CsB3O3F2(OH)2 (P21/c): theory against experiment

Volume
- calculated, r2SCAN: 13 Å³/atom
- lab: 13.08 Å³/atom (300 K, diffraction)